Computed values

| Compound | Symmetry | Case | Functional | Remark | Result | measured |
|---|---|---|---|---|---|---|
| Cu$_2$CdSiSe$_2$S$_2$ | C2 | temperature: 300, mass of: Cd, mass: 65.4 | Boltzmann equation in r²SCAN, with Cd's mass set to 65.4 | - | orientation-averaged phonon thermal conductivity at 300 K from the Boltzmann transport equation using r²SCAN and a modified mass for one element 3.41 W/(m·K); phonon thermal conductivity κ$_{ph}$ in the highest-κ direction at 300 K, from the Boltzmann equation with r2SCAN and a modified mass for one element 3.66 W/(m·K); lowest directional κ$_L$ at 300 K (r2SCAN, phonon BTE, mass of one element altered) 3.08 W/(m·K); ratio of maximum to minimum directional lattice thermal conductivity at 300 K from the Boltzmann transport equation with r2SCAN and an altered atomic mass for one element 1.19; isotopically pure average lattice thermal conductivity at 300 K (r2SCAN, BTE, one element's mass changed) 3.44 W/(m·K); average phonon linewidth-to-frequency ratio at 300 K from the r2SCAN Boltzmann transport equation with the mass of one element modified 3.22 % | - |
| Ca7Bi3O2 | I4/mmm | (001) surface | r²SCAN+rVV10 | - | surface energy per unit area 0.55 J/m² | - |
| ZnGa2 | Fddd | - | r²SCAN+rVV10 | - | net spin moment 0.00 Bohr magnetons per atom | - |
| TiSn$_2$ | Fddd | - | r²SCAN with the coupling to phonons | - | electronic specific heat coefficient γ calculated with r2SCAN 8.72 mJ/(mol K²) | - |
| β-trimagnesium diarsenide | - | - | r2SCAN | - | Debye average elastic wave velocity (v$_m$) 2.98 km s⁻¹; maximum speed of sound in any direction 5.85 km s⁻¹; speed of the slowest acoustic mode in its slowest direction 1.88 km s⁻¹; polycrystalline acoustic impedance 18.1 MRayl; Cahill's glass limit of the phonon thermal conductivity at 300 K 0.71 W/(m·K) | - |
| Sr$_2$LaBeO$_5$ | Pnma | - | r²SCAN+rVV10 | the magnetic order is undecided | net spin moment 0.11 Bohr magnetons per atom | - |
| nickel(II) tellurite | Pnma | - | r²SCAN+U | - | maximum local moment m$_{max}$ 1.70 μB; magnetic polarization J 0.00 T; energetic preference for ferromagnetism over the lowest-lying alternative ordering -24 meV per magnetic atom | ordered moment 1.88 μB (for Ni, along b, 2.5 K, neutron powder diffraction) |
| HfTaTc2 | Fm-3m | (110) surface | r2SCAN | - | surface energy per unit area 2.84 J/m² | - |
| NaCl-type strontium monosulfide | - | - | HSE06 | - | theoretical smallest direct gap 3.96 eV | smallest direct gap 4.83 eV (NaCl structure, 2 K, at X) |
| VSbO5 | C2/c | gap: own, wavelength: 365, period: 100, width: 30, height: 150 | Meep, on r²SCAN+U | - | extinction ratio of the wire grid at 365 nm 4.0 dB; wire-grid transmittance T at λ = 365 nm 89 % | - |
| gamma-molybdenum monocarbide | - | - | PBEsol | - | bulk resistivity at room temperature 7.6 μΩ-cm | MoC (hexagonal): resistivity 50 μΩ cm |
| triiron silicide | I$\bar{4}$2m | (101) facet | r2SCAN | - | surface energy per unit area 2.11 J/m² | - |
| ScTe5 | P-1 | - | HSE06 | - | net spin moment 0.00 Bohr magnetons per atom | - |
| MgCdTeSe | R3m | - | r²SCAN+rVV10 | - | electron Fröhlich coupling constant α 0.50; electron Fröhlich polaron binding energy E$_{pol}$ 14.4 meV; large-polaron mass m$_{pol}$ (electrons) 0.174 m0; dimensionless Fröhlich parameter α (holes) 1.01; Fröhlich polaron binding energy for holes 29.9 meV; hole large-polaron effective mass 0.807 m0 | - |
| cerussite (lead(II) carbonate) | Pnma | - | strained cells' stresses (r²SCAN+rVV10) | - | AMSET input longitudinal modulus 102 GPa | - |
| spinel CuRh2S4 | Fd-3m | - | r2SCAN | - | net spin moment 0.00 Bohr magnetons per atom | - |